crystal; symmetry; observed; theory; V/N [A^3/atom]
Se; Pmma; Se (P21/c): volume = 30.13 Å³/atom (diffraction); DFT (PBEsol); 21.8